Simulation summary

TiRh3 in Pm-3m, -3% uniaxial strain along [001] / r²SCAN / mass density: 10.72 g/cc / average nearest-neighbor distance: 2.676 Å / shortest bond length from Ti to its first coordination sphere: 2.676 Å / longest Ti bond length in the first coordination shell: 2.730 Å / mean lateral strain ε_lat: 1.058 %; vs experiment: unstrained TiRh3 (Pm-3m): density = 10.51 g/cm³
BaMgSeS in Pmm2, No. 25 / HSE06 / mass density: 4.172 g/cc / average nearest-neighbor distance: 2.705 Å / lattice constant a: 4.315 Å / b: 5.173 Å / c-axis lattice parameter: 9.722 Å / mean nearest-neighbour (NN) separation for sulfur: 2.548 Å
Zr3PtCu2Zn3 in P-62m / GGA-PBEsol / mass density: 9.066 g/cc / average nearest-neighbor distance: 2.627 Å / lattice constant a: 7.070 Å / c-axis lattice parameter: 3.351 Å / average nearest-neighbor distance at the 9-coordinate Cu site: 2.685 Å
W in Pm-3n, +0.5% uniaxial strain along [110] / r²SCAN / mass density: 18.89 g/cc / average nearest-neighbor distance: 2.601 Å / shortest bond length from W to its first coordination sphere: 2.525 Å / longest W bond length in the first coordination shell: 3.104 Å / mean lateral strain ε_lat: -0.161 %; vs experiment: unstrained W (β (A15, Cr3Si type), Pm-3n): density = 19.1 g/cm³ (pycnometric)
ordered Sc0.5In0.25Ga0.25N in Cm, No. 8 / r²SCAN / mass density: 6.068 g/cc / average nearest-neighbor distance: 2.196 Å / lattice constant a: 10.52 Å / b: 3.174 Å / c-axis lattice parameter: 5.487 Å / conventional unit cell angle β: 99.08 degrees
V8NiPd3 in C2/m / r²SCAN / mass density: 8.142 g/cc / average nearest-neighbor distance: 2.560 Å / lattice constant a: 8.056 Å / b: 6.583 Å / c-axis lattice parameter: 6.367 Å / conventional unit cell angle β: 108.4 degrees
La3As2Bi in P-3m1, No. 164 / GGA-PBEsol / mass density: 7.020 g/cc / average nearest-neighbor distance: 3.094 Å / lattice constant a: 4.400 Å / c-axis lattice parameter: 10.94 Å / average nearest-neighbor distance at the 6-coordinate La site: 3.129 Å
WIr in I4_1/amd, No. 141 / r²SCAN / mass density: 20.86 g/cc / average nearest-neighbor distance: 2.760 Å / lattice constant a: 3.904 Å / c-axis lattice parameter: 7.858 Å / average nearest-neighbor distance at the 12-coordinate W site: 2.766 Å
AuZn3 in Pm-3m, No. 221 / r²SCAN / mass density: 11.01 g/cc / average nearest-neighbor distance: 2.757 Å / lattice constant a: 3.899 Å / average nearest-neighbor distance at the 12-coordinate Zn site: 2.757 Å
CaInSnH in P3m1, No. 156 / HSE06 / mass density: 4.932 g/cc / average nearest-neighbor distance: 2.310 Å / lattice constant a: 4.585 Å / c-axis lattice parameter: 5.079 Å / average nearest-neighbor distance at the 3-coordinate Sn site: 2.792 Å
Ag3Zn in P6_3/mmc, No. 194 / r²SCAN / mass density: 9.813 g/cc / average nearest-neighbor distance: 2.830 Å / lattice constant a: 5.722 Å / c-axis lattice parameter: 4.643 Å / average nearest-neighbor distance at the 12-coordinate Ag site: 2.857 Å
ordered In0.25Al0.75As in Amm2, No. 38 / r²SCAN / mass density: 4.257 g/cc / average nearest-neighbor distance: 2.475 Å / lattice constant a: 4.088 Å / b: 8.179 Å / c-axis lattice parameter: 11.56 Å / average nearest-neighbor distance at the 4-coordinate As site: 2.505 Å
SnCN2 in P6_3/mmc, No. 194 / r²SCAN / mass density: 4.011 g/cc / average nearest-neighbor distance: 1.569 Å / lattice constant a: 3.896 Å / c-axis lattice parameter: 9.997 Å / average nearest-neighbor distance at the 6-coordinate Sn site: 2.583 Å
Lu2Sc4Bi3Te3 in C2/m, No. 12 / r²SCAN / mass density: 7.843 g/cc / average nearest-neighbor distance: 2.985 Å / lattice constant a: 7.373 Å / b: 12.75 Å / c-axis lattice parameter: 7.359 Å / conventional unit cell angle β: 109.6 degrees
ordered Zn0.75Cd0.25P2 in P1, No. 1 / r²SCAN / mass density: 3.749 g/cc / average nearest-neighbor distance: 2.250 Å / lattice constant a: 5.056 Å / b: 5.180 Å / c-axis lattice parameter: 9.408 Å / avg. distance from Cd to its 4 NNs: 2.540 Å
CaMg3Sc2Ag6 in I4mm, No. 107 / r²SCAN / mass density: 5.907 g/cc / average nearest-neighbor distance: 2.892 Å / lattice constant a: 4.830 Å / c-axis lattice parameter: 20.49 Å / avg. distance from Ca to its 14 NNs: 3.235 Å / avg. distance from Mg to its 14 NNs: 3.144 Å
Sc2Au4Cu2B in I4/mmm / r²SCAN / mass density: 11.71 g/cc / average nearest-neighbor distance: 2.321 Å / lattice constant a: 6.378 Å / c-axis lattice parameter: 7.082 Å / avg. 1NN shell distance (Au site): 2.190 Å
CuGaSeTe in I2_12_12_1, No. 24 / HSE06 / mass density: 5.672 g/cc / average nearest-neighbor distance: 2.494 Å / lattice constant a: 5.846 Å / b: 5.893 Å / c-axis lattice parameter: 11.55 Å / avg. distance from Se to its 4 NNs: 2.468 Å
InSbS4 in I-4, No. 82 / r²SCAN / mass density: 3.507 g/cc / average nearest-neighbor distance: 2.375 Å / lattice constant a: 5.904 Å / c-axis lattice parameter: 9.913 Å / average nearest-neighbor distance at the 4-coordinate Sb site: 2.354 Å
W3Ta in R-3m, No. 166 / r²SCAN / mass density: 18.65 g/cc / average nearest-neighbor distance: 2.766 Å / lattice constant a: 4.518 Å / c-axis lattice parameter: 11.06 Å / average nearest-neighbor distance at the 8-coordinate Ta site: 2.767 Å
ordered K1.5Li0.5O in Ibam, No. 72 / HSE06 / mass density: 2.173 g/cc / average nearest-neighbor distance: 2.240 Å / lattice constant a: 6.000 Å / b: 11.76 Å / c-axis lattice parameter: 6.771 Å / average nearest-neighbor distance at the 2-coordinate Li site: 1.852 Å
HgAl4Sb4S in R3m / GGA-PBEsol / mass density: 4.837 g/cc / average nearest-neighbor distance: 2.579 Å / lattice constant a: 4.333 Å / c-axis lattice parameter: 52.42 Å / average nearest-neighbor distance at the 4-coordinate Al site: 2.632 Å
BaAl2Te4 in I422, No. 97 / r²SCAN / mass density: 4.613 g/cc / average nearest-neighbor distance: 2.779 Å / lattice constant a: 8.665 Å / c-axis lattice parameter: 6.728 Å / average nearest-neighbor distance at the 8-coordinate Ba site: 3.645 Å
ordered Na2Al0.5In0.5I3 in C2/m, No. 12 / r²SCAN / mass density: 3.819 g/cc / average nearest-neighbor distance: 3.229 Å / lattice constant a: 8.089 Å / b: 14.09 Å / c-axis lattice parameter: 8.085 Å / conventional unit cell angle β: 110.1 degrees
LaAl2In3Te6 in Cm, No. 8 / GGA-PBEsol / mass density: 6.053 g/cc / average nearest-neighbor distance: 2.933 Å / lattice constant a: 7.367 Å / b: 12.88 Å / c-axis lattice parameter: 7.945 Å / conventional unit cell angle β: 108.5 degrees
AgCu2SbO4 in I-42m, No. 121 / GGA-PBEsol / mass density: 6.483 g/cc / average nearest-neighbor distance: 2.025 Å / lattice constant a: 5.085 Å / c-axis lattice parameter: 8.335 Å / average nearest-neighbor distance at the 4-coordinate O site: 2.091 Å
SrSnP2O8 in P-3 / GGA-PBEsol / mass density: 4.306 g/cc / average nearest-neighbor distance: 1.689 Å / lattice constant a: 4.867 Å / c-axis lattice parameter: 7.449 Å / average nearest-neighbor distance at the 6-coordinate Sn site: 2.038 Å; vs experiment: SrSnP2O8 (C2/c): density = 4.146 g/cm³ (single crystal, 298 K, X-ray density, single-crystal X-ray diffraction)
NaCaBi in F-43m, No. 216 / r²SCAN / mass density: 4.315 g/cc / average nearest-neighbor distance: 3.240 Å / lattice constant a: 7.482 Å / average nearest-neighbor distance at the 8-coordinate Bi site: 3.240 Å
ReFeB2 in Amm2, No. 38 / r²SCAN / mass density: 12.02 g/cc / average nearest-neighbor distance: 2.023 Å / lattice constant a: 3.026 Å / b: 3.010 Å / c-axis lattice parameter: 8.001 Å / average nearest-neighbor distance at the 7-coordinate Re site: 2.263 Å
HgBiAs in R3m, No. 160 / GGA-PBEsol / mass density: 9.743 g/cc / average nearest-neighbor distance: 2.881 Å / lattice constant a: 4.019 Å / c-axis lattice parameter: 17.71 Å / average nearest-neighbor distance at the 3-coordinate Bi site: 2.818 Å
MoVN2 in P-6, No. 174 / GGA-PBEsol / mass density: 7.951 g/cc / average nearest-neighbor distance: 2.086 Å / lattice constant a: 4.827 Å / c-axis lattice parameter: 5.431 Å / average nearest-neighbor distance at the 6-coordinate Mo site: 2.128 Å
α-PbO2-type silica / r²SCAN / mass density: 4.346 g/cc / average nearest-neighbor distance: 1.763 Å / lattice constant a: 4.072 Å / b: 5.030 Å / c-axis lattice parameter: 4.483 Å / avg. distance from Si to its 6 NNs: 1.782 Å; vs experiment: density = 4.3 g/cm³ (seifertite), a = 4.099, b = 5.018, c = 4.547 Å (powder, on the paper's own axes)